| Formula | Space group | experiment | Functional | Remark | Result |
|---|---|---|---|---|---|
| KSnAsS₅ | Pbam | band gap = 2.11 eV (powder, diffuse reflectance) | HSE | - | calculated smallest direct band-gap energy Eg,dir 2.67 eV; calculated energy gap including spin-orbit interaction 2.61 eV; calculated direct gap Eg,dir with spin-orbit coupling included 2.67 eV |
| Zr₂CS MAX phase | P6₃/mmc | - | r²SCAN | - | Zr 4d contribution to N(EF) in states per eV per Zr atom 0.31; C 2p contribution to N(EF) in states per eV per C atom 0.030; S 3p contribution to N(EF) in states per eV per S atom 0.031 |
| C₁₁H₁₁N₅O₄ | P-1 | - | HSE | - | calculated smallest direct band-gap energy Eg,dir 3.48 eV; calculated energy gap including spin-orbit interaction 3.48 eV |
| Cd₂InBi₅ | Cm | - | r2SCAN+rVV10 | - | worst-axis resistivity scaling figure of merit ρ0 × λ 25.4 ×10⁻¹⁶ Ω m² |
| Rb₄La₃PaTe₈ | R-3m | - | r2SCAN+rVV10 | - | occupation n_5f per Pa atom 2.0; occupied Pa 5f band center relative to the Fermi level -0.69 eV; occupation n_5s per Te atom 1.7; occupied Te 5s band center relative to the Fermi level -11.57 eV; occupation n_5p per Te atom 4.7; occupied Te 5p band center relative to the Fermi level -3.22 eV |
| ReF6 | Pnma | - | r2SCAN+rVV10 | - | electron effective mass 13.00 m0 |
| Ba₆Co₂ON₆ | R-3 | - | r²SCAN | - | magnetization M 0.4 μB per atom |
| K₄P₄O₈N₄H₄·4H₂O | P2₁/c | volume = 11.87 Å³/atom (diffraction) | r²SCAN | - | V/N 12 A^3/atom |
| Ba₃Mn₃N₅ | P-1 | - | r²SCAN | - | Mn–N nearest-neighbor distance 1.73 Å; Ba–N nearest-neighbor distance 2.73 Å |
| KAmNb₄O₁₂ | Amm2 | - | r²SCAN | - | Nb–O nearest-neighbor distance 1.89 Å; Am–O nearest-neighbor distance 2.44 Å; K–O nearest-neighbor distance 2.64 Å |
| K3Tm2BiTe6 | C2/m | - | r2SCAN+rVV10 | 4f levels left out | distance to the convex hull 3 meV atom⁻¹; D_calc 5.68 g/cm^3; formation energy with SOC -1.296 eV/atom |
| spinel CdIn₂S₄ | - | smallest direct gap = 2.47 eV (300 K, photovoltaic effect), band gap = 2.3 eV (thiospinel, powder, UV-vis/NIR diffuse reflectance) | GW (G0W0@r2SCAN) | - | calculated smallest direct band-gap energy Eg,dir 2.48 eV; quasiparticle renormalization factor Z at the VBM 0.76; CBM quasiparticle weight Z 0.81; calculated energy gap including spin-orbit interaction 2.34 eV; calculated direct gap Eg,dir with spin-orbit coupling included 2.47 eV |